[PBEsol] IrCu2Al4 (space group Cmmm), at a pressure of 3 GPa: volume = 14 Å³/atom
[PBEsol] Pb3S2Se (space group C2/c): volume = 27 Å³/atom
[r2SCAN] TaMnIr6 (space group P4/mmm), parallel spin configuration: volume = 15 Å³/atom
[r²SCAN+rVV10] PbGe4O9 (space group C2): volume = 13 Å³/atom [lab value: volume = 12.59 Å³/atom (diffraction)]
[EAM (force field)] TaW2Mo8 (space group C2/m): volume = 16 Å³/atom
[rev-vdW-DF2] MgCu2ZnO4 (space group Pmm2): volume = 11 Å³/atom
[PET-OMAD-S+D3(BJ) (machine-learned potential)] SrCaMgPAs (space group Cmc2_1), +2.4% isotropic strain within the (100) plane: volume = 25 Å³/atom
[optB88-vdW] Sc4Pd3Zn (space group P4/mmm): volume = 18 Å³/atom
[PBEsol] UIr3B2 (space group P6/mmm), +1.5% uniaxial strain along [0001]: volume = 13 Å³/atom [lab value: unstrained UIr3B2 (P6/mmm): volume = 13.24 Å³/atom (diffraction)]
[r2SCAN] Li5NBr2 (space group Immm), +1.5% isotropic strain within the (001) plane: volume = 17 Å³/atom
[r2SCAN] Mn3Pd4In (space group I4/mmm) (remark: not the ground state): volume = 16 Å³/atom
[PBEsol] BaSiTe3 (space group C2/m): volume = 34 Å³/atom
[PBEsol] Mg3Hg4Se2Te5 (space group R3m), at a pressure of 4 GPa: volume = 29 Å³/atom
[PBEsol] MoAl3 (space group P63/mmc): volume = 15 Å³/atom [lab value: MoAl3 (Cm): volume = 15.11 Å³/atom (diffraction)]
[PET-OMat-S (machine-learned potential)] OsFeP2 (space group P2_1/m): volume = 13 Å³/atom
[EAM (force field)] Pt5Cu (space group P-6m2): volume = 14 Å³/atom
[PBEsol] Ti6Y2N (space group P-3m1), at a pressure of 3 GPa: volume = 18 Å³/atom
[rVV10] MnIrCoAl (space group P4/nmm), +2.4% [001] uniaxial strain: volume = 13 Å³/atom
[PBEsol] In2Si2O7 (space group P2_1/m): volume = 12 Å³/atom [lab value: In2Si2O7 (C2/m): volume = 11.89 Å³/atom (300 K, diffraction)]
[PBEsol] PdO2F (space group C222_1), +1.5% isotropic strain within the (010) plane: volume = 12 Å³/atom
[PET-OMat-S+D3(BJ) (machine-learned potential)] C2H3N (space group Cmc2_1), at a pressure of 3 GPa: volume = 8 Å³/atom
[PBEsol] MgBi (space group P63/mmc): volume = 28 Å³/atom
[PBEsol] CuMnO2 (space group P-1): volume = 11 Å³/atom [lab value: CuMnO2 (C2/m): volume = 11.38 Å³/atom (diffraction)]
[PBEsol] NaHoO2 (space group C2/m), P2/m site ordering, fraction of unlike pairs = 50%: volume = 14 Å³/atom